{"formula": "TbVO4", "sg": "I41/amd", "xc": "PBEsol", "average volume per atom [Å^3/atom]": 13, "lab value": "volume = 13.58 Å³/atom (diffraction)"}
{"formula": "bixbyite indium sesquioxide", "xc": "r²SCANh", "average volume per atom [Å^3/atom]": 13, "lab value": "volume = 12.94 Å³/atom (diffraction)"}
{"formula": "wolframite indium orthotantalate", "xc": "HSEsol", "average volume per atom [Å^3/atom]": 12, "lab value": "volume = 11.98 Å³/atom (diffraction)"}
{"formula": "RbPSe6", "sg": "Pca21", "xc": "r²SCANh", "average volume per atom [Å^3/atom]": 31, "lab value": "volume = 28.92 Å³/atom (293 K, diffraction)"}
{"formula": "tetragonal lanthanum carbide", "xc": "PBEsol", "average volume per atom [Å^3/atom]": 16, "lab value": "volume = 16.95 Å³/atom (diffraction)"}
{"formula": "cobalt(II) carbonate (CoCO3)", "sg": "R-3c", "xc": "revPBE", "average volume per atom [Å^3/atom]": 10, "lab value": "volume = 9.37 Å³/atom (diffraction)"}
{"formula": "Ti5Ge3", "sg": "P63/mcm", "xc": "PBE", "average volume per atom [Å^3/atom]": 16, "lab value": "volume = 16.06 Å³/atom (diffraction)"}
{"formula": "CsCl-type LuIr", "xc": "MACE-MPA-0 (a learned potential that was trained on PBE), at its own relaxed structure and not DFT's", "average volume per atom [Å^3/atom]": 19, "lab value": "volume = 18.46 Å³/atom (diffraction)"}
{"formula": "orthorhombic barium dibromide", "xc": "PET-OMat (a learned potential that was trained on PBE), at its own relaxed structure and not DFT's", "average volume per atom [Å^3/atom]": 36, "lab value": "volume = 33.90 Å³/atom (diffraction)"}
{"formula": "tetragonal lead(II) tungstate", "xc": "PBEsol, at 300 K with vibrations, on the crystal relaxed again in that", "average volume per atom [Å^3/atom]": 15, "lab value": "volume = 14.91 Å³/atom (diffraction)"}
{"formula": "A15 V3Ge", "sg": "Pm-3n", "xc": "r²SCANh", "average volume per atom [Å^3/atom]": 13, "lab value": "volume = 13.65 Å³/atom (diffraction)"}
{"formula": "NaCl-type thorium(IV) carbide", "xc": "PET-MAD (a learned potential that was trained on r²SCAN), at its own relaxed structure and not DFT's", "average volume per atom [Å^3/atom]": 18}
{"formula": "hübnerite (manganese(II) tungstate)", "xc": "BLYP", "average volume per atom [Å^3/atom]": 12, "lab value": "volume = 11.50 Å³/atom (diffraction)"}
{"formula": "D88 Zr5Si3", "xc": "rev-vdW-DF2", "average volume per atom [Å^3/atom]": 19, "lab value": "volume = 18.71 Å³/atom (diffraction)"}
{"formula": "rock-salt sodium fluoride", "sg": "Fm-3m", "xc": "PBE", "average volume per atom [Å^3/atom]": 13, "lab value": "volume = 12.49 Å³/atom (341 K, diffraction)"}
{"formula": "rock-salt scandium mononitride", "xc": "RPBE", "average volume per atom [Å^3/atom]": 12, "lab value": "volume = 10.94 Å³/atom (diffraction)"}
{"formula": "skutterudite LaOs4Sb12", "xc": "BEEF-vdW", "average volume per atom [Å^3/atom]": 25}
{"formula": "InI", "sg": "Cmcm", "xc": "B3LYP", "remark": "it relaxed far from the starting structure", "average volume per atom [Å^3/atom]": 71, "lab value": "volume = 37.35 Å³/atom (diffraction)"}
{"formula": "FePS3", "sg": "C2/m", "xc": "LAK", "average volume per atom [Å^3/atom]": 21, "lab value": "volume = 19.73 Å³/atom (diffraction)"}
{"formula": "fcc strontium", "xc": "BEEF-vdW", "average volume per atom [Å^3/atom]": 56, "lab value": "volume = 56.32 Å³/atom (diffraction)"}
{"formula": "monoclinic chromium trichloride", "xc": "HSE06", "average volume per atom [Å^3/atom]": 26, "lab value": "CrCl3 (P3212): volume = 22.60 Å³/atom (diffraction)"}
{"formula": "T′-phase neodymium copper oxide", "xc": "PBEsol", "average volume per atom [Å^3/atom]": 13, "lab value": "volume = 13.53 Å³/atom (diffraction)"}
{"formula": "Zr5Sn3", "sg": "P63/mcm", "xc": "revPBE", "average volume per atom [Å^3/atom]": 23}
{"formula": "cubic thallium manganese trichloride", "xc": "SCAN", "average volume per atom [Å^3/atom]": 25}